First-principles data

2Ha-TaSe$_{2}$ / r2SCAN+D3(BJ) / V/N 22.3 A^3/atom [experimental value: volume = 21.58 Å³/atom (diffraction)]